Computed values

r2SCAN predicts that Th$_{5}$Ge$_{3}$B (space group P6$_{3}$/mcm) has a heat of formation of -0.64 eV per atom.

HSE06 predicts that K6AgO2Cl (space group P4/mmm) has a net magnetization of 0.00 μ_B/atom.

r2SCAN+rVV10 gives Pd$_{4}$S (space group I4$_{1}$/amd) a net magnetization of 0.00 μ_B/atom.

r2SCAN+U gives Na2CoTeO6 (space group R3) a heat of formation of -1.45 eV per atom.

PBE predicts that LiTlS$_{2}$ (space group I-42d) has a heat of formation of -0.64 eV per atom.

r2SCAN+rVV10 gives HgTlAs (space group Pnma) a net magnetization of 0.00 μ_B/atom.

PBE predicts that NaCl-type GdP has a mean atomic volume of 23.6 Å3/atom.

r2SCAN+U predicts that Cs$_{2}$V$_{2}$HBr$_{5}$ (space group Amm2) has a decomposition energy ΔE$_{d}$ (compound minus competing phases) of 24 meV per atom.

HSEsol gives K2Li2TiS4 (space group Ccce) a heat of formation of -1.51 eV per atom.

PBE gives CoNi$_{2}$P (space group I-4) a density of 7.96 g/cc, a decomposition energy ΔE$_{d}$ (compound minus competing phases) of 22 meV per atom, a cohesive energy E$_{c}$ of 4.93 eV per atom and a DOS(E$_{F}$) of 0.86 per eV per atom.

r2SCAN gives ThCl4 (space group I41/a) a mean atomic volume of 27.3 Å3/atom. Measurements on ThCl4 (I41/amd) find a volume of 26.98 Å³/atom (diffraction).

PBEsol gives C15 ZrV$_{2}$ (space group Fd-3m) a heat of formation of 0.04 eV per atom.

r2SCAN+rVV10 predicts that Bi$_{2}$InSe$_{4}$Cl (space group C2/m) has a density of 7.02 g/cc, a decomposition energy ΔE$_{d}$ (compound minus competing phases) of 3 meV per atom and a cohesive energy E$_{c}$ of 3.15 eV per atom.

r2SCAN+U predicts that Ca$_{2}$FeCrO$_{5}$ (space group Ima2) has a density of 4.06 g/cc.

r2SCAN+U+rVV10 predicts that TlFeCl$_{6}$ (space group R-3) has a largest site-resolved magnetic moment of 4.04 μ_B, a saturation magnetisation μ_0M_s of 0.00 T and an energy change from FM to the most stable non-FM ordering of -9 meV per magnetic atom.

r2SCANh predicts that Mg5CdS6 (space group P3m1) has a net magnetization of 0.00 μ_B/atom.

PBE gives Ag (space group Fm-3m) a mean atomic volume of 17.9 Å3/atom. When it is measured, the volume is 17.06 Å³/atom (diffraction).

r2SCAN gives LiBO$_{2}$ (space group P4$_{1}$2$_{1}$2) a net magnetization of 0.00 μ_B/atom.

r2SCAN predicts that Mn$_{4}$FeBe$_{7}$ (space group P-3m1) has a rigidity modulus of 132.5 GPa and a Young modulus of 287 GPa.

r2SCAN+U gives perovskite CaMnO$_{3}$ (space group Pnma) a mean atomic volume of 10.3 Å3/atom.

HSE06 gives Li$_{2}$Be(NH$_{2}$)$_{4}$ (space group I-42m) a mean atomic volume of 7.6 Å3/atom.

r2SCAN+U gives MnVO$_{4}$ (space group C2/m) a largest site-resolved magnetic moment of 3.29 μ_B, a saturation magnetisation μ_0M_s of 0.00 T and an energy change from FM to the most stable non-FM ordering of -3 meV per magnetic atom.

PBE gives ZrNiGa (space group Pnma) (NSP calculation) a compression modulus of 140 GPa.

r2SCAN+U gives CsFe$_{2}$AuO$_{5}$ (space group Pmma) a mean atomic volume of 16.9 Å3/atom.